We ran DFT (PBEsol) on Cr3Pt7 in C2/m and found that its net spin moment is 0.8 μ_B/atom. Measurements on Cr0.3Pt0.7 (phase not stated) find a saturation moment per atom of 0.52 μB (20 K, ordered alloy).
When cubic PdNi$_4$Ag in F$\bar{4}$3m (at the lattice parameters of PdCu$_4$Ag) is calculated with TPSS, the net spin moment is 0.4 μ_B/atom.
We ran r2SCAN meta-GGA on tetragonal ScFeGe in I4/mmm ((100)-layered antiferromagnetic order) and found that its net spin moment is 0.0 μ_B/atom.
When MnMoAs2 in Pmn21 (spins parallel) is calculated with DFT-LDA, the net spin moment is 0.6 μ_B/atom.
We ran DFT (PBEsol) on orthorhombic Cu$_2$GaMnSe$_4$ in Fmm2 and found that its net spin moment is 0.5 μ_B/atom.
When orthorhombic Fe$_3$Pd in Pmmn is calculated with AM05, the net spin moment is 2.1 μ_B/atom.
We ran BEEF-vdW on NbCo8 in I4/mmm and found that its net spin moment is 1.1 μ_B/atom.
When tetragonal UPd2Si2 in No. 139 (+1.2% biaxial strain in the (001) plane) is calculated with DFT-LDA, the net spin moment is 0.0 μ_B/atom.
We ran DFT (PBEsol) on CoIn4Ni8 in C2/m (on the lattice of CoPd4Ni8) and found that its net spin moment is 0.2 μ_B/atom.
When tetragonal Ti$_8$CoPd$_3$ in P4/mmm (biaxially strained by +3% in the (110) plane) is calculated with DFT (PBEsol), the net spin moment is 0.0 μ_B/atom.
We ran rVV10 on SnReS4 in C2/m (at 2 GPa) and found that its net spin moment is 0.0 μ_B/atom.
We ran r2SCAN+SOC on cubic NaAu$_3$VTe$_4$ in P$\bar{4}$3m and found that its net spin moment is 0.1 μ_B/atom.
When Fe3CoSi4 in R3 is calculated with MN15-L, the net spin moment is 0.5 μ_B/atom.
We ran SOGGA on rhombohedral FeZnPb$_2$O$_6$ in R3 (uniaxial strain ∥ [0001]: +3%) and found that its net spin moment is 0.2 μ_B/atom.
When cubic CrAl in Pm$\bar{3}$m is calculated with r2SCAN meta-GGA (remark: not the ground state), the net spin moment is 1.4 μ_B/atom.
We ran r2SCAN meta-GGA on tetragonal BaMn$_2$PSb in I4mm ((001)-layered antiferromagnetic order) and found that its net spin moment is 0.0 μ_B/atom.
We ran PBEsol+SOC on Nd2MnO4 in I4/mmm (on the lattice of Nd2CuO4) and found that its net spin moment is 1.3 μ_B/atom.
We ran HSE06 hybrid DFT on tetragonal Rb$_3$RhO$_4$ in I4/mmm (at the lattice parameters of Cs$_3$RhO$_4$) and found that its net spin moment is 0.2 μ_B/atom.
When tetragonal MgV$_4$Co$_5$ in P4/mmm is calculated with DFT (PBEsol) (remark: doubtful), the net spin moment is 0.6 μ_B/atom.
When tetragonal Ti$_4$CoCu$_8$Al$_3$ in P4/mmm (biaxially strained by +1.6% in the (001) plane) is calculated with HSE06 hybrid DFT (remark: doubtful: the cells may be in different spin or electronic states, so their differences needn't come from the stated change), the net spin moment is 0.4 μ_B/atom.
We ran r2SCAN+D3(BJ)+SOC on cubic titanium ditelluride in Pa$\bar{3}$ and found that its net spin moment is 0.7 μ_B/atom.
When monoclinic VSn$_2$PtS$_8$ in P2/m (uniaxial strain ∥ [100]: -3.6%) is calculated with r2SCAN+rVV10, the net spin moment is 0.1 μ_B/atom.
When hexagonal MnCo$_3$ in P6$_3$/mmc is calculated with DFT (PBEsol) (remark: doubtful), the net spin moment is 0.0 μ_B/atom. In experiments on Co0.75Mn0.25 (alloy, Fm-3m), the saturation moment per atom is 0.5 μB (magnetisation).
When cubic molybdenum dioxide in Pa$\bar{3}$ (under +3.6% shear between [001] and [110]) is calculated with HSE06 hybrid DFT, the net spin moment is 0.7 μ_B/atom.
When orthorhombic Fe$_6$Co$_2$Pt$_3$Ni in Amm2 ((100) biaxial strain, ε$_∥$ = +2.25%, ε$_⊥$ = 0) is calculated with DFT (PBEsol), the net spin moment is 1.8 μ_B/atom.
We ran DFT (PBEsol) on tetragonal Re$_4$Fe$_2$PtNi$_3$ in P4mm and found that its net spin moment is 0.4 μ_B/atom.
We ran DFT-LDA on tetragonal Co$_4$AuSn$_5$ in P4/mmm and found that its net spin moment is 0.1 μ_B/atom.
When cubic LaNi$_4$Ag in F$\bar{4}$3m (at the lattice parameters of LaPt$_4$Ag) is calculated with DFT-LDA, the net spin moment is 0.1 μ_B/atom.
When rhombohedral Fe$_2$Sb$_3$ in R$\bar{3}$c (biaxially strained by +1.5% in the (0001) plane) is calculated with rVV10, the net spin moment is 0.3 μ_B/atom.
We ran PBEsol+SOC on cubic Mn$_2$CoAl in F$\bar{4}$3m and found that its net spin moment is 1.8 μ_B/atom. In experiments on it, the net moment is 0.482 μB/atom (on a polycrystal).
When hexagonal iron monostannide in P6/mmm (at the lattice parameters of FeGe) is calculated with DFT (PBEsol), the net spin moment is 0.6 μ_B/atom.
When alpha-oxygen (uniaxial strain ∥ [010]: +2%) is calculated with PBEsol+SOC (remark: doubtful: a reported test of magnetic order or of stability may not show what is said of it), the net spin moment is 1.0 μ_B/atom.